crystal  symmetry  case  theory  remark  calculated energy gap [eV]  experiment
rhombohedral ordered Mg₀.₄Hg₀.₂Zn₀.₄Se  R3m  +1% uniaxial strain along [11-20]  DFT (LDA)  -  0.36  -
monoclinic Co₃AlCa₄O₁₀  Cm  -  HSEsol  -  0.00  -
trigonal Nb₃Ge₂Sn  P3m1  -  r2SCAN+SOC  -  0.00  -
CaLaIr  I4mm  on the lattice of CaLaNi  BLYP  -  0.00  -
L21 SnCo₂Mn  -  +3.38% shear strain between [110] and [001]  mBEEF  -  0.00  -
trigonal Lu₂N  P-3m1  -  optB88-vdW  doubtful: the cell isn't fully relaxed  0.00  -
trigonal ScRbS₂O₈  P-3m1  -  PBE0-1/3+SOC  -  7.91  -
Cd3HgSb4As2P2  Cm  -  LDA (VWN)  -  0.00  -
Nb4C2SeSTe2  Cm  +1.5% biaxial strain in the (100) plane  vdW-DF-C09  -  0.00  -
ZrAuAl  P63/mmc  +3% uniaxial strain along [11-20]  HSEsol  -  0.00  -
tetragonal titanium orthosilicate (TiSiO₄)  I-4m2  -  DFT-HSE06  -  5.83  -
orthorhombic B₃NP₂  Imm2  +3% uniaxial strain along [010], other dimensions held  DFT-PBEsol  -  0.35  -
orthorhombic AlKSeTe  I2₁2₁2₁  on the lattice of AgAlSeTe  DD-r2SCANH  -  3.69  -
hexagonal ZnPtMg₄Ge₂  P-6m2  -  DFT-r2SCAN  -  0.00  -
AlSiCN  P3m1  +3% biaxial strain in the (11-20) plane  HSE12s  -  4.06  -
rhombohedral ordered GaP₀.₂As₀.₆Sb₀.₂  R3m  -  DFT-HSE06  -  0.46  -
zinc blende boron nitride  -  +0.75% shear strain between [110] and [001]  sX-LDA  -  5.51  unstrained BN (zincblende, F-43m): band gap 6.4 eV (300 K)
rhombohedral In₄NP₂As  R3m  -  v2-sregTM  -  0.00  -
rhombohedral HgSnCs₂Br₆  R-3  +3.6% biaxial strain in the (0001) plane, other dimensions held  DFT-HSE06  -  0.94  -
cubic Al₂Pd  Fm-3m  +4.5% shear strain between [110] and [001]  DFT-r2SCAN  -  0.00  -
tetragonal Na₆S₂Se  I4/mmm  -  DFT-HSE06  -  3.28  -
monoclinic ordered Zr₀.₅Ti₀.₅SeS  P2/m  -  HSE06+D3(BJ)  -  0.24  -
rhombohedral ordered In₀.₆Ga₀.₄As₀.₂Sb₀.₈  R3m  -0.75% uniaxial strain along [0001]  SOGGA  -  0.00  -
inverse perovskite SnCa₃O  -  -  CAM-B3LYP  -  2.56  -
GaSnSe3  P-31m  -0.75% biaxial strain in the (0001) plane  HSE06+D3(BJ)  -  0.64  -
tetragonal In₂CaSe₄  I422  -  DD-r2SCANH  -  2.85  -
monoclinic AlInBSb₃  Cm  -  r2SCAN+SOC  -  0.00  -
trigonal ordered MgSe₀.₅S₀.₅  P3m1  4 + 4 superlattice  DFT-HSE06  -  3.70  -
KBe2BO3F2  R32  -2.25% biaxial strain in the (10-10) plane  DFT-r2SCAN  -  7.08  unstrained KBe2BO3F2 (R32): optical gap 8.45 eV (UV absorption edge)
cubic In₄PTe₃  Pm-3m  -  DFT-HSE06  -  0.00  -
HfZn3Ga3  R-3m  -  HSEsol  -  0.00  -
LiNbO3-type MgTiO3  R3c  +1% biaxial strain in the (10-10) plane  r2SCAN+D3(BJ)  -  3.87  unstrained MgTiO3 (geikielite, R-3): band gap 3.7 eV